First-principles data

orthorhombic BaCaZnTe₃ (Cmcm), neutral tellurium-site vacancy (VTe) (6-fold site), 36-atom cell
functional: HSE06
calculated width of the largest electronic gap close to EF: 1.959 eV
calculated energy separation between the highest filled and lowest empty states: 1.959 eV

Zn2TiO4 (P4322)
functional: HSE06
calculated width of the largest electronic gap close to EF: 4.116 eV
calculated energy separation between the highest filled and lowest empty states: 4.116 eV
measured: Zn2TiO4 (cubic inverse spinel, Fd-3m): optical gap = 3.44 eV (direct Tauc plot, phase assigned within multiphase powder, diffuse reflectance Tauc plot)

monoclinic CdZn₅Se₃Te₃ (Cm), gold dopant on a zinc site (AuZn) (site 3 of 5), 1 in 15
functional: HSE06
calculated width of the largest electronic gap close to EF: 1.702 eV
calculated energy separation between the highest filled and lowest empty states: 0.000 eV

tetragonal ordered PbS₀.₅Se₀.₅ (P4/nmm), neutral selenium on the lead site (SePb) (next to 5 S and 1 Se), 32-atom cell
functional: HSE06
calculated width of the largest electronic gap close to EF: 0.202 eV
calculated energy separation between the highest filled and lowest empty states: 0.000 eV
measured: undoped PbS0.5Se0.5 (alloy, Fm-3m): band gap = 0.33 eV (300 K)

cubic ordered Sn₀.₅Ge₂Si₀.₅N₄ (F4̄3m), gallium dopant on a germanium site (GaGe), 25% Ga
functional: HLE17
calculated width of the largest electronic gap close to EF: 2.183 eV
calculated energy separation between the highest filled and lowest empty states: 0.000 eV

calcium metagermanate wollastonite (P1̄), silicon dopant on a germanium site (SiGe) (site 2 of 3), 1 in 6
functional: HSE06
calculated width of the largest electronic gap close to EF: 5.474 eV
calculated energy separation between the highest filled and lowest empty states: 5.474 eV

monoclinic Sc₃NO₃ (P2₁/m), fluorine dopant on an oxygen site (FO) (site 3 of 3), 1 in 12
functional: HSE06
calculated width of the largest electronic gap close to EF: 2.308 eV
calculated energy separation between the highest filled and lowest empty states: 0.000 eV

monoclinic Lu₃BiO₃ (C2/m), tellurium dopant on a bismuth site (TeBi), 1 in 4
functional: HSE06
calculated width of the largest electronic gap close to EF: 0.422 eV
calculated energy separation between the highest filled and lowest empty states: 0.000 eV

rhombohedral MgLa₂GeO₆ (R3̄)
functional: DD-RSH-CAM
calculated width of the largest electronic gap close to EF: 7.245 eV
calculated energy separation between the highest filled and lowest empty states: 7.245 eV

Bi2O2Se (I4/mmm), Ru substituting for Bi, 10% Ru
functional: HSE06
calculated width of the largest electronic gap close to EF: 0.708 eV
calculated energy separation between the highest filled and lowest empty states: 0.000 eV
total magnetic moment per cell: 1 μB
largest single-site spin moment (m_max): 1.100 μB

monoclinic TlZnCl₃ (C2/m), neutral thallium-site vacancy (VTl), 30-atom cell
functional: HSE06
calculated width of the largest electronic gap close to EF: 3.987 eV
calculated energy separation between the highest filled and lowest empty states: 0.869 eV
total magnetic moment per cell: 1 μB
largest single-site spin moment (m_max): 0.342 μB

monoclinic Y₃Sc₂InN₆ (P2/m), neutral scandium on the yttrium site (ScY) (site 1 of 2), 24-atom cell
functional: evGW0@PBEsol
calculated width of the largest electronic gap close to EF: 1.302 eV
calculated energy separation between the highest filled and lowest empty states: 1.302 eV

orthorhombic Rb₂AgBr₃ (Pnma), neutral silver-site vacancy (VAg), 48-atom cell
functional: PBE0
remark: doubtful: the k-mesh, or the interpolation on it, may be too coarse
calculated width of the largest electronic gap close to EF: 4.212 eV

HgZnSSe (Pm)
functional: r2SCAN
calculated width of the largest electronic gap close to EF: 0.454 eV
calculated energy separation between the highest filled and lowest empty states: 0.454 eV

monoclinic ordered Ge₁.₅Si₁₅.₅Ga (Cm), close pair
functional: HSE06
calculated width of the largest electronic gap close to EF: 0.358 eV
calculated energy separation between the highest filled and lowest empty states: 0.000 eV

monoclinic RbKSe₅ (Cm)
functional: HSE06
calculated width of the largest electronic gap close to EF: 1.544 eV
calculated energy separation between the highest filled and lowest empty states: 1.544 eV

monoclinic Zn₂SnSi₂O₈ (C2/m), neutral oxygen-site vacancy (VO) (site 3 of 4), 26-atom cell
functional: vdW-DF2
calculated width of the largest electronic gap close to EF: 2.080 eV
calculated energy separation between the highest filled and lowest empty states: 2.080 eV

cubic Cs₂MgFeC₆N₆ (Fm3̄m)
functional: DD-PBE0
calculated width of the largest electronic gap close to EF: 7.540 eV
calculated energy separation between the highest filled and lowest empty states: 7.540 eV

Ga5Al3As4Sb4 (Cm)
functional: HSE06
calculated width of the largest electronic gap close to EF: 0.763 eV
calculated energy separation between the highest filled and lowest empty states: 0.763 eV

MgH6Cu3O6Cl2 (P-3m1), neutral Cl interstitial, 36-atom cell
functional: WC
calculated width of the largest electronic gap close to EF: 2.185 eV
calculated energy separation between the highest filled and lowest empty states: 0.000 eV

tetragonal cesium strontium fluoride (P4/mbm), neutral cesium self-interstitial (Csᵢ), 30-atom cell
functional: r2SCAN
remark: doubtful: the moment doesn't fit the electron count, so bands are partly filled on this k-mesh
calculated width of the largest electronic gap close to EF: 6.418 eV
calculated energy separation between the highest filled and lowest empty states: 0.000 eV

rhombohedral Sb₂Se₂Te (R3̄m), tungsten dopant on an antimony site (WSb), 1 in 14
functional: DD-r2SCANH
calculated width of the largest electronic gap close to EF: 0.372 eV
calculated energy separation between the highest filled and lowest empty states: 0.372 eV
total magnetic moment per cell: 3 μB
largest single-site spin moment (m_max): 1.859 μB

Ca4Al5NiO13 (P-42c), middle pair
functional: DD-RSH-CAM
calculated width of the largest electronic gap close to EF: 7.295 eV
calculated energy separation between the highest filled and lowest empty states: 7.295 eV
total magnetic moment per cell: 6 μB
largest single-site spin moment (m_max): 2.444 μB

stannite Ag₂CdSnS₄, phosphorus dopant on a sulfur site (PS), 1 in 16
functional: r2SCAN
calculated width of the largest electronic gap close to EF: 0.308 eV
calculated energy separation between the highest filled and lowest empty states: 0.000 eV